Simulation summary

1. As2SeS2, atomically thin sheet: DFT-PBE computed direct band gap 2.215 eV
2. Te [C2/m]: DFT-PBEsol (remark: doubtful) atomic volume 31 Å³/atom; vs measured: Te (P3121): volume = 33.99 Å³/atom (diffraction)
3. TiRuP [P-62m]: revPBE D(E) averaged from about 0.2 eV below to about 0.2 eV above EF 0.771 states/eV per atom
4. CuAlTe2 [Amm2]: r²SCAN+rVV10 D(E) averaged from about 0.2 eV below to about 0.2 eV above EF 0.211 states/eV per atom, avg. Fermi velocity vF 9.179 10⁵ m/s
5. Cd5Hg3S4Se4 [R3m]: PET-OMat-S (machine-learned potential) formation energy from the elements -0.5 eV per atom
6. ordered Sn0.5Ge0.5S0.5Se0.5 [Pm], +2% biaxial strain in the (001) plane: HSE06@PBE computed direct band gap 1.394 eV
7. CsNa2 [P63/mmc]: MACE-MPA-0 (machine-learned potential) formation energy from the elements 0.0 eV per atom
8. ordered BeSe0.75S0.25 [P-43m], -1% biaxial strain in the (111) plane: DFT-PBE lattice parameter a 5.078 Å, crystallographic density Dx 3.868 g/cm^3, mean nearest-neighbour (NN) spacing 2.165 Å, min. S–1NN distance 2.131 Å, longest center-to-vertex distance in the S coordination polyhedron 2.147 Å, lattice strain Δd/d0 of the (111) planes 0.382 %
9. Al2NP [P-4m2]: RPBE (remark: without LO-TO splitting) maximum zone-center phonon frequency (no LO-TO splitting) 505 cm-1
10. 4H-ZnS [P63mc]: DFT-PBEsol (remark: without LO-TO splitting) maximum zone-center phonon frequency (no LO-TO splitting) 337 cm-1; vs measured: ZnS (F-43m): highest zone-centre phonon = 277 cm⁻¹ (Raman scattering at room temperature)
11. Sn2SSe3, sheet: DFT-PBE computed direct band gap 0.935 eV
12. K2LiInCl6 [P4/mmm]: DFT-PBEsol shear modulus (VRH average) 7.95 GPa, polycrystalline Young's modulus (Hill) 21.37 GPa, elastic constant C11 62.59 GPa, elastic constant C12 13.23 GPa, elastic constant C13 10.31 GPa
13. Ni3Cu5 [Cm]: MACE-MPA-0 (machine-learned potential) formation energy from the elements 0.0 eV per atom
14. CaSrNF [R3m]: SevenNet-0 (machine-learned potential) (remark: without LO-TO splitting) maximum zone-center phonon frequency (no LO-TO splitting) 419 cm-1
15. Co3Pt2Cu3 [P-4m2], +0.75% uniaxial strain along [001]: MACE-MPA-0 (machine-learned potential) atomic volume 13 Å³/atom
16. Ta3Ti5Si8 [Pmm2]: PET-OMat-S (machine-learned potential) bulk modulus 133 GPa
17. ordered TlCl0.5I0.5 [Amm2]: DFT-PBEsol computed direct band gap 1.603 eV
18. ordered W0.5Mo0.5N [P63/mmc]: DFT-PBE D(E) averaged from about 0.2 eV below to about 0.2 eV above EF 0.360 states/eV per atom, shear modulus (VRH average) 204.0 GPa, polycrystalline Young's modulus (Hill) 516.3 GPa, elastic constant C11 608.6 GPa, elastic constant C12 236.8 GPa, elastic constant C13 216.7 GPa
19. zincblende ZnSe [F-43m], -3% biaxial strain in the (001) plane: DFT-r2SCAN atomic volume 22 Å³/atom; vs measured: unstrained ZnSe (F-43m): volume = 22.55 Å³/atom (diffraction)
20. ordered In0.25Ga0.75Te0.375Se0.625 [P3m1]: vdW-DF-cx orientationally averaged effective hole mass (harmonic average) 0.114 mₑ
21. ordered In0.5Sc0.25Al0.25N [Cm]: DFT-PBE (remark: without LO-TO splitting) maximum zone-center phonon frequency (no LO-TO splitting) 630 cm-1
22. V2O5 [I4/mmm]: LAK (remark: doubtful: it includes the strain energy of another functional's geometry) formation energy from the elements -2.3 eV per atom; vs measured: V2O5 (Pmmn): formation enthalpy = -373 kcal/mol (298 K)
23. TiO2 [Pnma]: GLLB-SC computed direct band gap 5.661 eV; vs measured: TiO2 (anatase, I41/amd): smallest direct gap = 3.98 eV (experiment quoted from earlier work)
24. tetragonal CaTiO3 [I4/mcm], -1.2% biaxial strain in the (001) plane: SevenNet-l3i5 (machine-learned potential) E_strained − E_unstrained 2.953 meV atom⁻¹, avg. in-plane stress (+ = tension) -3.421 GPa